DFT results

α-nickel(II) sulfide / MACE-MPA-0 (machine-learned potential) / volume 13 Å³ per atom [experiment: volume 13.71 Å³/atom (300 K, diffraction)]
aluminum chloride, free-standing 2D crystal, in-plane ε_xx = ε_yy = +1% / WC / calculated band gap 5.6 eV
Mn3Co3Sn2 (P4mm) / r2SCAN (remark: not the ground state; doubtful: it includes the strain energy of another functional's geometry) / formation energy 0.1 eV per atom
Cs2GeSnCl6 (P4/mmm) / PET-OMAD-S (machine-learned potential) / elastic constant C44 7.67 GPa
manganese phosphorus trisulfide (C2/m) / r2SCAN / largest spin moment on one atom 4.252 μB [experiment: ordered moment 4.43 μB (monoclinic layered, antiferromagnetic, for Mn, neutron powder diffraction)]
CuAlF4 (Cmmm) / PBE+D3(BJ) / volume 12 Å³ per atom
Li4NiPdAs4 (C2/m), (001) plane strained biaxially by +0.5% / PET-OMAD-S (machine-learned potential) / energy relative to the unstrained cell 0.335 meV/atom / mean in-plane stress, positive in tension 0.624 GPa
YAl3O6 (R3), lattice fixed to that of YGa3O6 / PBE / mean distance to the nearest neighbour 1.961 Å / mean distance from the Al site to its 6 nearest neighbours 2.029 Å